1. AgLaO2 [R-3m]: WC calculated E_g 2.89 eV
2. CsIrS2 [P-3m1]: DD-r2SCANH calculated E_g 2.27 eV
3. Ba2MgF6 [I4/mmm], under biaxial strain of +1.5% in the (001) plane, other dimensions fixed: mBJ calculated E_g 8.75 eV
4. RbGeP [R3m]: M05 calculated E_g 2.10 eV
5. La2O3 [R-3c]: HSE06 calculated E_g 5.11 eV [experimental value: La2O3 (P-3m1): band gap = 5.5 eV (optical edge)]
6. LiTlTiF6 [P312]: WC calculated E_g 3.69 eV
7. Rb2NaRhI5Br [Cm]: HSE06 calculated E_g 2.21 eV
8. In3NPAs [Imm2]: HSE06 calculated E_g 0.00 eV